Calculated properties

PBEsol predicts that EuCa6 [R-3] has a unit-cell parameter a of 16.13 Å, a c-axis length of 3.715 Å, a volumetric mass density of 2.336 g/cm³, a mean nearest-neighbour distance of 3.715 Å, a shortest bond length from Eu to its first coordination sphere of 3.715 Å and a distance from europium to the furthest atom in its first coordination sphere of 3.725 Å. EAM (force field) predicts that face-centered cubic molybdenum has an average volume per atom of 17.5 Å3/atom. Experimentally, Mo (Im-3m) has a volume of 15.59 Å³/atom (diffraction). r2SCAN+rVV10 gives La2 Pd4 Pt2 Si1 [C2/m] a density of electronic states g(E) within roughly 0.2 eV on either side of the Fermi level of 0.387 states/eV per atom. r2SCAN+rVV10 gives stannous oxide [Pnma] (cell parameters taken from PbO) an isotropic shear modulus μ (Hill approximation) of 16.54 GPa, an E_Hill of 39.78 GPa and a Poisson's ratio (Voigt–Reuss–Hill average) of 0.203. r2SCAN predicts that F5 Lu1 Sr1 [C2/c] has an average volume per atom of 13.3 Å3/atom. BEEF-vdW predicts that Mg3 S2 Te3 Zn2 [Imm2] has a ΔE_f of -0.88 eV/atom. rev-vdW-DF2 predicts that Bi3 Sb2 Sc1 Te9 [P3m1] (+0.5% axial strain in the [11-20] direction) has an average volume per atom of 33.3 Å3/atom. PBEsol+DMFT gives YCr2Ge2 [I4/mmm] a max. long-lived d moment (PM state) of 3.405 Bohr magnetons and a highest instantaneous on-site magnetic moment of the d electrons of 3.686 Bohr magnetons. SevenNet-l3i5 (machine-learned potential) gives Al5 Ni2 Rh1 [Imm2] (remark: without LO-TO splitting) a top zone-centre optical mode of 416 cm^-1. LDA gives C10H24As2O4 [C2/m] a calculated bandgap of 2.93 eV. HSE06 predicts that Al2 B1 In2 P5 [Cm] ((010) plane strained biaxially by +2.4%) has an average volume per atom of 20.9 Å3/atom. HSE06 gives Zr4N2SbS [P-6m2] a ΔE_f of -1.50 eV/atom. PBEsol predicts that In5N3P2 [R3m] has a density of electronic states g(E) within roughly 0.2 eV on either side of the Fermi level of 0.074 states/eV per atom. HSE06 gives H1 Li2 P1 S4 [P1] a calculated bandgap of 3.70 eV. PBEsol+DMFT predicts that Ca1 Ni1 O3 [Pm-3m] has a max. long-lived d moment (PM state) of 0.084 Bohr magnetons, a highest instantaneous on-site magnetic moment of the d electrons of 1.194 Bohr magnetons and a mass enhancement m*/m of 1.092. PBEsol gives C4 Hf5 O1 [R-3m] (remark: without LO-TO splitting) a top zone-centre optical mode of 667 cm^-1. HSE06 predicts that InAlPAs [P3m1] (+3% uniaxial strain along [1-100], other dimensions held) has a calculated bandgap of 1.40 eV. MS0 predicts that Cs1 Fe1 Mn1 O6 [P-31c] (remark: not the ground state; doubtful: it includes the strain energy of another functional's geometry) has a relative energy E_rel (reference: P-31m ordering) of 6.000 meV per atom. SevenNet-0 (machine-learned potential) predicts that Au5 Nb3 [P4/mmm] has an average volume per atom of 18.1 Å3/atom. TM predicts that Heusler TiCo2Al [Fm-3m] has an average volume per atom of 12.1 Å3/atom. HSE06 predicts that Co2 In1 Mn1 N1 [P4/mmm] has a net magnetization of 1.16 μB per atom. PBEsol gives cubic perovskite TlNiF3 (remark: not the ground state) a bulk elastic modulus of 89 GPa. r2SCAN gives Hf2ZrTiO8 [P-42m] (+0.5% biaxial strain in the (001) plane) a strain energy of 0.608 meV per atom and a mean in-plane stress (negative in compression) of 2.345 GPa. r2SCAN predicts that C2 N2 Zn1 [I-42d] (P = 8 GPa) has a calculated bandgap of 4.96 eV. MS1 predicts that Ag3 Co3 W2 [Amm2] has an average volume per atom of 14.1 Å3/atom. HISS predicts that Br2 Fe1 I2 Li1 [C2] (remark: doubtful) has an electron effective mass m* of 4.41 m0. PET-MAD-S 1.6 (machine-learned potential) predicts that SrIn3 [Pm-3m] has a lowest zone-center optical phonon frequency (negative if imaginary) of 47.54 cm^-1. B3LYP gives As4 Te5 [P2_1/m] (P = 1.5 GPa) a calculated minimum direct energy gap of 1.670 eV. r2SCAN predicts that Lu1 Zr8 [P6/mmm] has a volumetric mass density of 7.089 g/cm³, a mean nearest-neighbour distance of 2.953 Å, a unit-cell parameter a of 8.759 Å, a c-axis length of 3.190 Å and an average of the 14 shortest interatomic distances from the Lu site of 3.339 Å. DD-r2SCANH predicts that H6 La1 Rh1 [R-3m] has a calculated bandgap of 2.94 eV. r2SCAN gives barium metasilicate [P2_12_12_1] ((001) plane strained biaxially by -2.4%) a calculated minimum direct energy gap of 5.604 eV. r2SCAN predicts that ScRh2NiB [P4/mmm] has a ΔE_f of -0.74 eV/atom.